DFT results

compound & space group & case & functional & remark & result & measured \\
\hline
magnesium copper zinc oxide MgCu2ZnO4 & Pmmm & - & PBE+U & - & calculated band gap 0.0 eV & - \\
hafnium silicide HfSi & - & (100) surface slab, thickness ≈ 10 Å & r²SCAN & - & electronic density of states near the Fermi level (within about 0.2 eV) 0.456 states/eV per atom & - \\
CdI2-type HfS2 & - & isolated sheet, 2-layer stack & LDA & - & energy of cleavage 0.2 J m-2 & - \\
stishovite (SiO2) & P42/mnm & (100) surface, 10.5 Å film & RPBE+D3 & doubtful: it includes the strain energy of another functional's geometry & surface energy per unit area 1.3 J m-2 & SiO2 (amorphous): mean surface energy 0.259 J/m² (296 K, surface in air, HF solution calorimetry) \\
Ta-W compound TaW & P2/m & (0 1 0) face, 20.4 Å slab & r²SCAN & - & work function φ 4.8 eV & - \\
hcp Rh & P63/mmc & (0001) surface, 10.8 Å film & WC & - & electronic density of states near the Fermi level (within about 0.2 eV) 1.661 states/eV per atom & - \\
ZnSiN2 & P3m1 & carbon dopant on a nitrogen site (C_N) (next to 1 Si), 1-in-18 replacement & GGA-PBEsol & doubtful: the moment doesn't fit the electron count, so bands are partly filled on this k-mesh & net spin magnetic moment per cell 0.778 Bohr magnetons; highest spin moment of any atom 0.166 Bohr magnetons & - \\
CsKAgGaF6 & F-43m & barium dopant on a cesium site (Ba_Cs), 1-in-4 replacement & GGA-PBE & - & cell length a 8.865 Å; average distance from the dopant site to its 12 nearest neighbors 2.923 Å; relative change in volume per atom 0.375 % & - \\
WMoSi4 & Cmme & (110) surface, 5.9 Å film & WC & doubtful: it includes the strain energy of another functional's geometry & surface energy per unit area 2.7 J m-2 & - \\
MgSiAs2 & - & (11-20) surface slab, ca. 10 Å thick, in the ordered crystal's own setting, outermost As sites occupied by Sb & GGA-PBEsol & - & average nearest-neighbor distance 2.400 Å; thickness between the outermost atoms 9.722 Å; nearest-neighbour distance from a substitution site to the rest of the slab 2.456 Å & - \\
tungsten molybdenum silicide W2MoSi6 & Immm & (0 0 1) face, 19.4 Å slab & LDA & - & electronic density of states near the Fermi level (within about 0.2 eV) 0.345 states/eV per atom & - \\
MgCd3ZnTe5 & R3m & - & PBEsol+D3(BJ) & doubtful: it includes the strain energy of another functional's geometry & enthalpy of formation -0.3 eV/atom & - \\
Ga4PAs2Sb & Cm & (0 1 0) face, 8.2 Å slab & GGA-PBE & - & calculated minimum direct energy gap 1.154 eV & - \\
Sr4Sb4Bi3P & I4mm & - & r²SCAN & doubtful: the cell and its end members may not have kept one structure & excess enthalpy over a mechanical mixture of P4/nmm SrSbP and P4/nmm SrSbBi 25.75 meV atom⁻¹ & - \\
Al5InGa2N6As2 & Imm2 & - & GGA-PBEsol & - & excess enthalpy over a mechanical mixture of Amm2 In3GaN3As and Amm2 Al3GaN3As -26.20 meV atom⁻¹ & - \\
osbornite (TiN) & - & (0 0 1) face, 8.4 Å slab & GGA-PBEsol & - & average nearest-neighbor distance 2.034 Å; slab thickness between the outermost nuclei 6.398 Å; shortest interatomic contact 1.966 Å & - \\
Mg6P2SbAs & C2/m & - & PET-OMAD-S (machine-learned potential) & doubtful: the cell and its end members may not have kept one structure & excess enthalpy over a mechanical mixture of Cmme Mg3PAs and Cmme Mg3PSb 3.237 meV atom⁻¹ & - \\
nickel aluminum antimonide Ni3Al2Sb2 & Cm & (0 1 0) face, 5.9 Å slab & GGA-PBE & - & surface energy per unit area 1.1 J m-2 & - \\
SnGeSiN4 & P21/m & - & PET-MAD-S 1.6 (machine-learned potential) & - & V/N 13 Å^3/atom & - \\
ZrW2TiSi4 & Pmm2 & Sb substituting for Si (next to 6 Si, 1 Ti, 3 W and 2 Zr), 1 in 16 & GGA-PBE & doubtful: it includes the strain energy of another functional's geometry & ΔE_sub 1.2 eV & - \\
NbMo3S8 & P-6m2 & neutral Mo vacancy (site 1 of 2), 36-atom cell & GFN1-xTB (tight binding) & doubtful: it relaxed to a cell whose proportions differ from the given one's by over 8% & electronic density of states near the Fermi level (within about 0.4 eV) 0.455 states/eV per atom & - \\
indium aluminum nitride InAlN2 & I-42d & (1 1 0) face, 10.0 Å slab & r2SCAN+D3(BJ) & - & CBM depth below vacuum 4.1 eV & - \\
Ga3AlAs2Bi2 & Cm & - & PBE+D3 & - & calculated band gap 0.0 eV & - \\
BiSbTe3 & - & neutral Bi-on-Te antisite (next to 3 Bi and 3 Sb) in a sheet, 20-atom cell & GGA-PBE & - & thickness between the outermost atoms 7.545 Å; mean outward NN displacement Δr around the defect -0.018 Å; largest host-atom relaxation distance 0.089 Å & - \\
Mn-Fe-Ni compound MnFeNi & P3m1 & neutral manganese-on-iron antisite (Mn_Fe), 27-atom simulation cell & GGA-PBEsol & - & electronic density of states near the Fermi level (within about 0.4 eV) 1.368 states/eV per atom; spin polarization near the Fermi level 0.01 %; highest spin moment of any atom 0.217 Bohr magnetons & - \\
gallium aluminum antimonide Ga2AlSb3 & Imm2 & - & rVV10 & doubtful: it includes the strain energy of another functional's geometry & enthalpy of formation -0.1 eV/atom & - \\
molybdenum niobium selenide MoNbSe4 & P-6m2 & iron dopant on a molybdenum site (Fe_Mo), 1-in-4 replacement & GGA-PBE & doubtful: it includes the strain energy of another functional's geometry & ΔE_sub 2.4 eV & - \\
palladium platinum germanide PdPt5Ge3 & Amm2 & (0 1 0) face, 5.8 Å slab & GGA-PBEsol & - & work function φ 5.1 eV & - \\
HfGeO4 & Fmmm & - & MACE-MPA-0 (machine-learned potential) & - & K_0 77 GPa & HfGeO4 (I41/a): bulk modulus 242 GPa (high-pressure angle-dispersive powder X-ray diffraction) \\
In3Se2S & Cm & - & PBE+D3(BJ) & - & enthalpy of formation -0.5 eV/atom & - \\
CoFe & R-3m & (11-20) surface, 6.3 Å film & PET-OMat-S (machine-learned potential) & - & surface energy per unit area 2.5 J m-2 & - \\
eta-Fe2C & - & - & CHGNet 0.3.0 (machine-learned potential) & - & V/N 10 Å^3/atom & - \\